Computed values

beta-SnS; PBE; volume per atom 25.1 Å³ per atom; vs expt.: SnS (Pnma): volume 24.31 Å³/atom (diffraction)
half-Heusler YPtBi; r2SCAN; mass density 10.87 g/cm³; energy relative to competing phases -173 meV per atom; cohesive energy 5.20 eV atom⁻¹; DOS at the Fermi level 0.01 per eV per atom
Mg1 O6 V3 (No. 2); r2SCAN+D3; mass density 4.63 g/cm³; DOS at the Fermi level 0.09 per eV per atom
Eu2YBe2Si4 (P-3m1); r2SCAN; volume per atom 19.3 Å³ per atom
PtSi2P2 (P21/c); HSEsol; magnetic moment per atom 0.00 μB/atom
Tm2S3 (Fddd); HSE06; volume per atom 24.7 Å³ per atom; vs expt.: Tm2S3 (R-3c): volume 24.11 Å³/atom (diffraction)
rock-salt CoO (No. 225); r2SCAN; maximum local moment m<sub>max</sub> 2.51 Bohr magnetons; μ<sub>0M</sub> 0.00 T; vs expt.: ordered moment 3.8 μB (rock salt, for Co)
TiSBr (P21/m); r2SCAN; magnetic moment per atom 0.00 μB/atom
Ag1 B1 Be3 Se5 (No. 1); HSEsol; volume per atom 17.5 Å³ per atom
Ta9C8S2 (R-3m); r2SCAN+rVV10; mass density 12.73 g/cm³; energy relative to competing phases 17 meV per atom; cohesive energy 8.32 eV atom⁻¹; DOS at the Fermi level 0.29 per eV per atom
Fe1 Na1 Ni2 O6 (No. 1); r2SCAN (remark: the magnetic order is undecided); maximum local moment m<sub>max</sub> 3.80 Bohr magnetons; μ<sub>0M</sub> 0.00 T
O6 Rb2 Te1 Ti1 (No. 146); r2SCANh; magnetic moment per atom 0.00 μB/atom
MgAg2Sn2 (P-3m1); r2SCAN; E<sub>form</sub> 0.03 eV atom⁻¹
C1 Si1 V2 (No. 194); r2SCAN; bulk elastic modulus 220 GPa
Eu1 Te1 (No. 221); r2SCAN; magnetic moment per atom 3.50 μB/atom
Cs4 Si5 (No. 79); r2SCAN; mass density 3.11 g/cm³; energy relative to competing phases 67 meV per atom; cohesive energy 2.98 eV atom⁻¹
Li5 Sn2 (No. 166); the RPA on formation and cohesion (on PBEsol's orbitals); RPA atomization energy per atom 2.37 eV atom⁻¹
B2 H1 O2 (No. 122); PBE; mass density 0.56 g/cm³; energy relative to competing phases 143 meV per atom; cohesive energy 5.66 eV atom⁻¹
Au1 Ca2 Pt1 (No. 225), compare: structure; PBE against the same structure; PBE energy relative to the lower-energy structure reported in the trial 31 meV per atom
Cu2 Ni3 S6 Sn1 (No. 1); r2SCAN; calculated lowest direct bandgap 0.41 eV
Be1 C1 O3 (No. 152); PBE0; E<sub>form</sub> -1.97 eV atom⁻¹; vs expt.: Be1 C1 O3 (phase not stated): formation enthalpy -234.6 kcal/mol (298 K)
Cd1 F4 Tl2 (No. 164); r2SCAN+rVV10; E<sub>form</sub> -2.11 eV atom⁻¹
Cl3 Cs1 I1 Li3 (No. 190); PBE; mass density 2.32 g/cm³; energy relative to competing phases 52 meV per atom; cohesive energy 3.14 eV atom⁻¹
KCo3Te3 (C2/m); r2SCAN+rVV10; volume per atom 26.1 Å³ per atom